First-principles data

PBEsol predicts that LiBC₄N₄ (P4̄3m) has a Poisson's ratio (Hill average) of 0.411, a longitudinal speed of sound in a polycrystal of 5.459 km/s, a transverse speed of sound in a polycrystal of 2.120 km/s and an elastic Debye temperature of 280.4 K.

EAM (force field) predicts that D019 MoCo₃ ((0001) biaxial strain, ε = +1%) has a volume of 12.4 Å³/atom. As measured, unstrained MoCo3 (P63/mmc) has a volume of 11.69 Å³/atom (diffraction).

HSE06 predicts that HgPb2ZnSeTe3 (Pmm2) has a calculated band gap of 0.71 eV.

PBEsol gives Fe₆Cu₃PdRu₂ (P4/mmm) a formation energy of 0.15 eV/atom.

MACE-MPA-0 (machine-learned potential) predicts that Rb2MgMnF6 (P4/mmm) (+0.5% biaxial strain in the (001) plane) (remark: not the ground state) has an energy relative to the unstrained cell of 0.270 meV/atom and a mean in-plane stress, positive in tension of 0.562 GPa.

LDA gives VPt₃ (P6₃/mmc) a density of states within about 0.2 eV of the Fermi level of 1.241 states/eV per atom, a largest spin moment on one atom of 0.000 μB and a spin polarisation near the Fermi level of 6.24 %. Measurements on VPt3 (phase not stated) find an ordered moment of 1 μB (for V, 1.7 K, atomically ordered).

r2SCAN predicts that LaNiRhSn₂ (P4/nmm) (biaxially strained by -4.5% in the (001) plane, cell otherwise fixed) has an energy relative to the unstrained cell of 74.02 meV/atom and a mean in-plane stress, positive in tension of -13.87 GPa.

LDA predicts that Y₂ZnSnN₄ (Pm) has a volume of 15.2 Å³/atom.